DFT results

The Al(Ga) defect in Ga₄SnSb₂Te in I4̄2m (1 in 16) was studied in r²SCAN0+SOC, where its calculated widest DOS gap near the Fermi level EF equals 1.312 eV and its calculated energy gap between occupied and unoccupied states equals 1.312 eV.

Ga5Al2As6Sb in R3m was studied in DFT (r2SCAN), where its calculated widest DOS gap near the Fermi level EF equals 0.254 eV and its calculated energy gap between occupied and unoccupied states equals 0.254 eV.

wolframite-type ScNbO₄ was studied in GW (G0W0 from r²SCAN), where its calculated widest DOS gap near the Fermi level EF equals 5.358 eV and its calculated energy gap between occupied and unoccupied states equals 5.358 eV. When ScNbO4 (P2/c) is measured, the band gap is 4.8 eV (monoclinic wolframite-type, powder, UV-vis diffuse reflectance).

SrTa₂V₂O₁₁ in Cm was studied in SCAN, where its calculated widest DOS gap near the Fermi level EF equals 3.132 eV and its calculated energy gap between occupied and unoccupied states equals 3.132 eV.

Within DD-r²SCANH, Mn substituting for Mo (4-fold site) in beta′-MoO3 in P21/c (1 in 8) (remark: doubtful) is found to have a calculated widest DOS gap near the Fermi level EF of 2.287 eV. In experiments on MoO3 (Pnma), the band gap is 3.1 eV (n-type).

Within PBEsol+SOC, a freestanding sheet of Pt₃Se₄Te₂ is found to have a calculated widest DOS gap near the Fermi level EF of 0.762 eV and a calculated energy gap between occupied and unoccupied states of 0.762 eV.

Within hybrid DFT (HSE06), a neutral O vacancy (site 4 of 8) in MgAl10O16 in R3m (27-atom cell) is found to have a calculated widest DOS gap near the Fermi level EF of 3.737 eV and a calculated energy gap between occupied and unoccupied states of 3.737 eV.

Within hybrid DFT (HSE06), the S(At) defect in AgIn₂Po₃At in P1 (1 in 4) is found to have a calculated widest DOS gap near the Fermi level EF of 0.533 eV and a calculated energy gap between occupied and unoccupied states of 0.000 eV.

Within DFT (r2SCAN), Ga substituting for B in a sheet of BSe (1 in 32) is found to have a calculated widest DOS gap near the Fermi level EF of 3.084 eV and a calculated energy gap between occupied and unoccupied states of 3.084 eV.

Within DFT (r2SCAN), the Si(In) defect in InGaAl₂Sb₄ in I4̄ (1 in 5) is found to have a calculated widest DOS gap near the Fermi level EF of 0.922 eV and a calculated energy gap between occupied and unoccupied states of 0.000 eV.

The Zr(Bi) defect in Bi₄Si₃O₁₂ in I4̄3d (1 in 8) was studied in hybrid DFT (HSE06), where its calculated widest DOS gap near the Fermi level EF equals 3.714 eV, its calculated energy gap between occupied and unoccupied states equals 1.377 eV, its total magnetic moment per cell equals 1 μB and its max. atomic spin moment ms equals 0.396 μB. In experiments on undoped Bi4Si3O12 (I-43d), the optical gap is 4.35 eV (single crystal, transmission cut-off wavelength).

wolframite InTaO₄ was studied in DD-r²SCANH, where its calculated widest DOS gap near the Fermi level EF equals 6.232 eV and its calculated energy gap between occupied and unoccupied states equals 6.232 eV.